Computed values

Within PET-MAD-S 1.6 (machine-learned potential), HfNbN2 (P-6m2) is found to have a volume of 11.1 Å3/atom.

PdSeS (Pca21) was studied in DFT-PBEsol, where its volume equals 19.6 Å3/atom.

bronze-phase titanium dioxide was studied in SevenNet-0 (machine-learned potential), where its volume equals 12.2 Å3/atom. In the lab, TiO2 (P42/mnm) shows a volume of 10.41 Å³/atom (diffraction).

Within DFT-PBEsol, Sn2Ge3S2Te3 (Cm) is found to have a volume of 25.1 Å3/atom.

Within PET-MAD-S 1.6 (machine-learned potential), YSc2In2N5 (Imm2) is found to have a volume of 12.5 Å3/atom.

Within DFT-PBEsol, MgCdSSe (P3m1) is found to have a volume of 25.3 Å3/atom.

Within DFT (LDA), β-cobalt aluminide is found to have a volume of 10.9 Å3/atom.

Within DFT-PBE, LuZrAu4 (C2/m) is found to have a volume of 19.6 Å3/atom.

Within MACE-MPA-0 (machine-learned potential), Ni2Au (C2/m) is found to have a volume of 13.5 Å3/atom.

Within SevenNet-0 (machine-learned potential), M'-yttrium tantalate is found to have a volume of 12.7 Å3/atom. As measured, YTaO4 (P2/c) has a volume of 12.25 Å³/atom (diffraction).

Sr2TiNbO6 (P4/mmm) was studied in DFT-PBEsol, where its volume equals 12.4 Å3/atom.

MgCd3O4 (Amm2) was studied in PET-MAD-S 1.6 (machine-learned potential), where its volume equals 15.7 Å3/atom.

Within PET-OMAD-S (machine-learned potential), CdIn2 (C2/m) (remark: doubtful: it relaxed to a cell whose proportions differ from the given one's by over 8%) is found to have a volume of 24.2 Å3/atom.

Al3GaP4 (P-43m) was studied in PET-OMAD-S+D3(BJ) (machine-learned potential), where its volume equals 19.9 Å3/atom.

Within DFT-PBE, InAlPAs (R3m) is found to have a volume of 24.9 Å3/atom.

Within PBE+D3(BJ), ZrSn3O8 (I-42m) is found to have a volume of 11.6 Å3/atom.

Within MACE-MPA-0 (machine-learned potential), AlIn3O6 (R3) is found to have a volume of 11.9 Å3/atom.

Within PBE+D3(BJ), In2SeS (R3m) is found to have a volume of 27.5 Å3/atom.

Within DFT-PBEsol, Cs2Rb (Fmmm) is found to have a volume of 100.1 Å3/atom.

Within MACE-MPA-0 (machine-learned potential), Ga3AlIn2N6 (P31m) is found to have a volume of 12.8 Å3/atom.

orthorhombic tridymite (SiO2) (C2221) was studied in PET-OMAD-S (machine-learned potential), where its volume equals 15.3 Å3/atom. Experiment gives it a volume of 15.08 Å³/atom (diffraction).

Within r2SCAN+D3(BJ), NbWS2Te2 (Cm) is found to have a volume of 21.9 Å3/atom.

In2ScAlN4 (P2/m) was studied in DFT-PBE, where its volume equals 11.6 Å3/atom.

TiNb2Al9 (C2/m) was studied in SevenNet-0 (machine-learned potential), where its volume equals 16.0 Å3/atom.

Within SevenNet-l3i5 (machine-learned potential), YFe3 (R-3m) is found to have a volume of 15.4 Å3/atom.

Within MACE-MPA-0+D3(BJ) (machine-learned potential), YInO3 (R32) is found to have a volume of 14.0 Å3/atom. Experiment gives YInO3 (P63cm) a volume of 13.86 Å³/atom (diffraction).

Within PET-OMAD-S (machine-learned potential), Al4P2AsSb (R3m) is found to have a volume of 23.0 Å3/atom.

CuPt-type Ga2AsSb was studied in PET-MAD-S 1.6 (machine-learned potential), where its volume equals 25.8 Å3/atom.

Within DFT-PBEsol, body-centered cubic molybdenum is found to have a volume of 15.3 Å3/atom. In experiments on it, the volume is 15.58 Å³/atom (diffraction).

Within PET-OMat-S (machine-learned potential), ZnSiPAs (Cc) is found to have a volume of 20.7 Å3/atom.

Pt2GeSi (Pmma) was studied in DFT-PBEsol, where its volume equals 15.1 Å3/atom.

Within DFT-PBEsol, K2TaNbO6 (R3m) is found to have a volume of 12.7 Å3/atom.